PbF2 [Fm-3m]; DFT-LDA; lattice constant a: 5.812 Å; density: 8.294 g/cm³; mean distance to the nearest neighbour: 2.517 Å [measured: a = 6.002 Å (diffraction), density = 7.76 g/cm³ (fluorite, single crystal, 298 K, X-ray density)]
LaSbV2O8 [I-4m2]; PBE+U; lattice constant a: 7.404 Å; lattice constant c: 6.505 Å
AlGa2N3 [Cmc2_1]; DFT (PBEsol); lattice constant a: 9.471 Å; lattice constant b: 5.465 Å; lattice constant c: 5.127 Å; density: 5.217 g/cm³; mean distance to the nearest neighbour: 1.907 Å; shortest distance from N to its first shell of neighbours: 1.888 Å
ordered WS1.75Se0.25 [Pm], -1% uniaxial strain along [010]; PBE+D3(BJ); lattice constant a: 5.495 Å; lattice constant b: 3.136 Å; lattice constant c: 12.24 Å; density: 8.174 g/cm³; mean distance to the nearest neighbour: 2.413 Å; shortest distance from Se to its first shell of neighbours: 2.522 Å
In8HfSiO16 [P-1], at 6 GPa; DFT (PBEsol); lattice constant a: 6.377 Å; lattice constant b: 6.339 Å; lattice constant c: 8.537 Å; density: 6.995 g/cm³; mean distance to the nearest neighbour: 1.984 Å; mean distance from the Hf site to its 2 nearest neighbours: 2.006 Å
TaMoSe2Te2 [P3m1]; rev-vdW-DF2; lattice constant a: 3.489 Å; lattice constant c: 13.51 Å; density: 8.045 g/cm³; mean distance to the nearest neighbour: 2.642 Å; shortest distance from Mo to its first shell of neighbours: 2.569 Å; longest distance from Mo to its first shell of neighbours: 2.735 Å
ordered Si0.5Sn0.5 [I-4m2]; DFT (PBEsol); lattice constant a: 5.300 Å; lattice constant c: 2.992 Å; density: 5.800 g/cm³; mean distance to the nearest neighbour: 2.754 Å
KZnFeF6 [Imma]; PBE+U; lattice constant a: 7.250 Å; lattice constant b: 7.510 Å; lattice constant c: 10.60 Å
I2O5 [P2_1/c], +1.5% biaxial strain in the (010) plane; r2SCAN meta-GGA; lattice constant a: 11.20 Å; lattice constant b: 5.018 Å; lattice constant c: 8.359 Å; density: 4.941 g/cm³; mean distance to the nearest neighbour: 1.815 Å; shortest distance from O to its first shell of neighbours: 1.775 Å [measured: I2O5 (P21/c): a = 11.036, b = 5.063, c = 8.135 Å (diffraction, on the paper's own axes); unstrained I2O5 (P21/c): density = 4.98 g/cm³ (298 K)]
quartz (SiO2) [P3_221], -1% biaxial strain in the (0001) plane; r2SCAN meta-GGA; lattice constant a: 4.875 Å; lattice constant c: 5.437 Å; density: 2.674 g/cm³; mean distance to the nearest neighbour: 1.612 Å; shortest distance from O to its first shell of neighbours: 1.612 Å; longest distance from O to its first shell of neighbours: 1.617 Å [measured: unstrained SiO2 (quartz, P3121): a = 4.9, c = 5.39 Å; unstrained SiO2 (β-quartz (low-temperature, trigonal), P3121): density = 2.65 g/cm³ (298 K)]
GaBS2 [P-6m2]; rev-vdW-DF2; lattice constant a: 3.287 Å; lattice constant c: 14.76 Å; density: 3.479 g/cm³; mean distance to the nearest neighbour: 2.081 Å; shortest distance from S to its first shell of neighbours: 2.067 Å; longest distance from S to its first shell of neighbours: 2.267 Å
ordered In0.5Ga0.5S0.125Se0.875 [Pm]; r²SCAN+D3(BJ); lattice constant a: 6.676 Å; lattice constant b: 3.859 Å; lattice constant c: 16.52 Å; density: 5.162 g/cm³; mean distance to the nearest neighbour: 2.531 Å; β of the conventional cell: 90.03 °